[GGA-PBEsol] barium lanthanum oxide (BaLa2O4) (Fd-3m), Hf substitutional on La (Hf_La), 1/8 substitution: unit-cell parameter a = 10.29 Å, average distance from the dopant site to its 6 nearest neighbors = 2.125 Å, relative change in volume per atom = -3.170 %
[r2SCAN meta-GGA] Mn-Pd-Cu compound Mn2Pd5Cu (I4/mmm): unit-cell parameter a = 5.542 Å, lattice parameter c = 7.526 Å
[r2SCAN meta-GGA] hexagonal SeZn, Pt substitutional on Zn (Pt_Zn), 1/18 substitution: unit-cell parameter a = 3.986 Å, lattice parameter c = 6.628 Å, average distance from the dopant site to its 4 nearest neighbors = 2.503 Å, relative change in volume per atom = 0.199 %
[GGA-PBEsol] Ga2SnBi2 (I4/mmm), Ge substituting for Sn, 1 in 5: unit-cell parameter a = 3.816 Å, lattice parameter c = 17.36 Å, average distance from the dopant site to its 8 nearest neighbors = 3.118 Å, relative change in volume per atom = -1.038 %
[r2SCAN meta-GGA] hafnium zirconium niobium nitride (HfZrNbN3) (P-6m2), W substitutional on Hf (W_Hf), 1/8 substitution: unit-cell parameter a = 3.079 Å, lattice parameter c = 16.56 Å, average distance from the dopant site to its 6 nearest neighbors = 2.213 Å, relative change in volume per atom = -0.705 %
[GGA-PBEsol] TiVRuSn (F-43m), Mn substituting for Ru, 1 in 8: unit-cell parameter a = 6.275 Å, average distance from the dopant site to its 8 nearest neighbors = 2.688 Å, relative change in volume per atom = -0.591 %
[r2SCAN meta-GGA] FeAl6 (Cmcm), Zn substituting for Al (site 2 of 3), 1 in 24: unit-cell parameter a = 7.387 Å, unit-cell edge length b = 6.380 Å, lattice parameter c = 8.689 Å, average distance from the dopant site to its 11 nearest neighbors = 2.714 Å, relative change in volume per atom = -0.277 %
[r2SCAN meta-GGA] Sc4GaN5 (I4/mmm), Ti substituting for Sc (site 2 of 2), 1 in 20: unit-cell parameter a = 3.155 Å, lattice parameter c = 22.19 Å, average distance from the dopant site to its 6 nearest neighbors = 2.154 Å, relative change in volume per atom = -0.745 %
[r2SCAN meta-GGA] AgCu2SbTe4 (I-42m), I substitutional on Te (I_Te), 1/20 substitution: unit-cell parameter a = 6.201 Å, lattice parameter c = 12.37 Å, average distance from the dopant site to its 4 nearest neighbors = 2.896 Å, relative change in volume per atom = 0.581 %
[r2SCAN meta-GGA] In3GaAs4 (Amm2), Ge substituting for As (site 4 of 5), 1 in 16: unit-cell parameter a = 4.207 Å, unit-cell edge length b = 16.97 Å, lattice parameter c = 12.11 Å, average distance from the dopant site to its 4 nearest neighbors = 2.607 Å, relative change in volume per atom = 0.083 %
[r2SCAN meta-GGA] Ba3CuIn (C2/m): unit-cell parameter a = 19.75 Å, unit-cell edge length b = 4.377 Å, lattice parameter c = 9.957 Å
[HSE06 hybrid DFT] LaSeO3F (P21/m): unit-cell parameter a = 4.695 Å, unit-cell edge length b = 7.396 Å, lattice parameter c = 6.825 Å, mass density = 4.020 g/cm3, average nearest-neighbor distance = 1.903 Å, conventional unit cell angle β = 96.72 degrees
[r2SCAN meta-GGA] B2 TiRu (Pm-3m): unit-cell parameter a = 3.067 Å; vs observed: a = 3.06 Å (CsCl type)
[GGA-PBEsol] Ag2CdGeSe2Te2 (Fmm2): unit-cell parameter a = 8.517 Å, unit-cell edge length b = 8.755 Å, lattice parameter c = 12.18 Å, mass density = 5.954 g/cm3, average nearest-neighbor distance = 2.546 Å, smallest interatomic separation = 2.427 Å
[r2SCAN meta-GGA] antiperovskite Mn4N: unit-cell parameter a = 3.982 Å; vs observed: a = 3.872 Å (295 K)
[r2SCAN meta-GGA] Sc-Ag-Cu-Ga compound Sc4AgCu2Ga (R-3m), Pd substitutional on Ag (Pd_Ag), 1/4 substitution: unit-cell parameter a = 4.668 Å, lattice parameter c = 22.96 Å, average distance from the dopant site to its 8 nearest neighbors = 2.824 Å, relative change in volume per atom = -0.723 %
[r²SCAN+rVV10] NbS8Se2W4 (Cm): unit-cell parameter a = 27.25 Å, unit-cell edge length b = 3.238 Å, lattice parameter c = 6.489 Å
[GGA-PBEsol] InNTi2 MAX phase: unit-cell parameter a = 3.052 Å, lattice parameter c = 13.89 Å; vs observed: a = 3.077, c = 14.021 Å (powder, X-ray diffraction)
[rev-vdW-DF2] HgS (Pmn21) (remark: doubtful: a label or description may not fit the structure that was computed): unit-cell parameter a = 11.51 Å, unit-cell edge length b = 4.017 Å, lattice parameter c = 6.322 Å
[GGA-PBEsol] AlB2-type B2Zr (P6/mmm), Gd substitutional on Zr (Gd_Zr), 1/8 substitution: unit-cell parameter a = 3.170 Å, lattice parameter c = 3.549 Å, average distance from the dopant site to its 12 nearest neighbors = 2.580 Å, relative change in volume per atom = 2.195 %
[r²SCAN+rVV10] MoSTe3W (P3m1): unit-cell parameter a = 3.443 Å, lattice parameter c = 27.61 Å
[r2SCAN meta-GGA] Nb-Rh compound NbRh (P4/mmm), Pt substitutional on Rh (Pt_Rh), 1/16 substitution: unit-cell parameter a = 2.849 Å, lattice parameter c = 3.860 Å, average distance from the dopant site to its 12 nearest neighbors = 2.826 Å, relative change in volume per atom = 0.207 %
[r2SCAN meta-GGA] Ba-Mg-La-Co compound BaMg2LaCo (P4/mmm): unit-cell parameter a = 5.343 Å, lattice parameter c = 4.996 Å
[r2SCAN meta-GGA] MAX-phase CGaV2, Y substitutional on vanadium (Y_V), 25% Y doping: unit-cell parameter a = 3.048 Å, lattice parameter c = 13.54 Å, average distance from the dopant site to its 3 nearest neighbors = 2.399 Å, relative change in volume per atom = 15.54 %